rock-salt CdTe was studied in PBEsol+D3, where its calculated band gap equals 0.00 eV. Experiment gives CdTe (F-43m) a band gap of 1.56 eV (0 K).
Within PBE, Mn replacing Co (MnCo) (4-fold site) in Co3O4 (space group I41/amd, no. 141) (1 out of 12) (remark: doubtful: the cells may be in different spin or electronic states, so their differences needn't come from the stated change) is found to have a net spin moment of the cell of 14 μB and a largest spin moment on one atom of 4.074 μB.
Within PBE, fcc Ca is found to have a density of states within about 0.2 eV of the Fermi level of 1.309 states/eV per atom and a mean Fermi velocity of 3.841 10⁵ m/s.
the ordered In0.5Ga0.5Te (11-20) surface (space group R-3m, no. 166) (6.3 Å thick film) was studied in PBEsol, where its work function equals 4.40 eV.
Within PBEsol, N substituting for O in HfGeO4 (space group I41/a) (1 in 16) is found to have a net spin moment of the cell of 1 μB and a largest spin moment on one atom of 0.518 μB.
Within LDA, CeZrO2S2 (space group R3m) is found to have a volume of 17.5 Å³/atom.
A nanosheet of 4H-NbSe2 (space group P-6m2, no. 187) (number of layers: 2) was studied in LDA+SOC, where its density of states within about 0.2 eV of the Fermi level equals 0.903 states/eV per atom.
Within HSE06@PBE, InNbO4 (space group P2/c) is found to have a calculated widest gap near the Fermi level of 5.100 eV and a calculated gap between filled and empty levels of 5.100 eV.
Within PBE, ordered Sn0.5Si0.5 (space group Pmma, no. 51) is found to have a volume of 27.6 Å³/atom.
Within r²SCAN+rVV10, 1T'-MoTe2 is found to have a volume of 26.1 Å³/atom. In the lab, MoTe2 (P63/mmc) shows a volume of 24.96 Å³/atom (diffraction).
the La2O2Se (11-20) surface (space group P-3m1, no. 164) (8.1 Å thick film) was studied in HSE06@PBE, where its electron affinity equals 1.38 eV.
Al2In3N2As3 (space group Cm, no. 8) was studied in PBE, where its mean distance from Al to its 2 nearest neighbours equals 2.011 Å.